[HSE06] Zr4GaN2S (space group P-6m2): density of states N(E) averaged over approximately EF ± 0.2 eV = 0.324 states/eV per atom
[PBEsol] K2MnH5 (space group P4/mmm) (remark: not the ground state): E_f = -0.10 eV per atom
[PBEsol] SrLaCu2As2 (space group P-3m1), constrained to the SrLaPt2As2 lattice: phonon contribution to the basal-plane electrical resistivity at room temperature = 45.61 uOhm cm, phonon-induced electrical resistivity in the c direction at room temperature = 293.9 uOhm cm, electron-phonon coupling constant λ = 0.314, electron mean free path at room temperature = 5.072 nm
[PBEsol] wurtzite CdTe (space group P63mc), +0.75% biaxial strain parallel to (11-20) (remark: without LO-TO splitting): highest phonon wavenumber at q = 0 (without LO–TO splitting) = 143 1/cm [experiment: unstrained CdTe (F-43m): highest zone-centre phonon = 141 cm⁻¹ (Raman scattering)]